Simulation summary

| formula | symmetry | expt. | method | remark | calculated minimum direct band gap [eV] |
|---|---|---|---|---|---|
| orthorhombic CaNdAl3O7 | No. 35 | - | HSE06 | 4f levels left out | 6.18 |
| rhombohedral BaAl2O(BO3)2 | No. 155 | optical gap 6.19 eV | HSE06 | - | 6.37 |